Simulation summary

1. Al6Te3SeS2, two-dimensional crystal: PBEsol (remark: doubtful) valence band maximum below the vacuum level 5.42 eV
2. Fe3Al (Fm-3m), on the lattice of Fe3Ga: PBE near-Fermi-level density of states (DOS, window half-width ≈ 0.2 eV) 0.909 states/eV per atom, ⟨vF⟩ 2.515 10⁵ m/s, electron spin polarization in an energy window around EF -51.38 %, maximum site-projected spin moment 2.379 μB; vs expt.: unstrained Fe3Al (DO3, Fm-3m): ordered moment 2.16 μB (for Fe, 298 K, Fe_II site (8 Fe neighbours), spin moment, neutron diffraction)
3. AgNiPBr (R3m, no. 160): PET-OMat-S (machine-learned potential) V/N 18.9 Å^3/atom
4. Fe4PtNi3 (P4/mmm, no. 123): PBEsol V/N 11.5 Å^3/atom
5. CsCl-type CsI (Pm-3m), at 2 GPa: r2SCAN calculated band-gap energy 4.46 eV; vs expt.: CsI (Pm-3m) at ambient pressure: band gap 6.4 eV
6. hexagonal La2O3, +1% uniaxial strain along [0001]: PBE (remark: without LO-TO splitting) highest phonon wavenumber at q = 0 (without LO–TO splitting) 424 cm⁻¹; vs expt.: unstrained La2O3 (P-3m1): highest zone-centre phonon 408 cm⁻¹ (single crystal, Raman spectroscopy)
7. YIn2N3 (P-3m1, no. 164): MACE-MPA-0 (machine-learned potential) bulk modulus B0 149 GPa
8. NaLaHf2O6 (I-42m, no. 121): LDA harmonic mean of the directional hole effective masses 1.148 m0
9. Ti3NbSi8 (Cm, no. 8): r2SCAN E_f -0.52 eV per atom
10. HfZr3O8 (Amm2, no. 38): PBE (remark: doubtful: it includes the strain energy of another functional's geometry) E_f -3.44 eV per atom
11. BaAg2ZrTe4 (Cmm2, no. 35), at 4 GPa: PET-OMat-S (machine-learned potential) V/N 30.8 Å^3/atom
12. In4P2AsSb (P-4m2), +1.5% biaxial strain in the (001) plane: PBEsol cell length a 4.373 Å, unit-cell edge length c 11.98 Å, crystal density 5.204 g cm⁻³, mean distance to the closest neighbouring atom 2.623 Å, minimum first-shell distance around As 2.645 Å, longest As–X distance (X = first-shell neighbor) 2.645 Å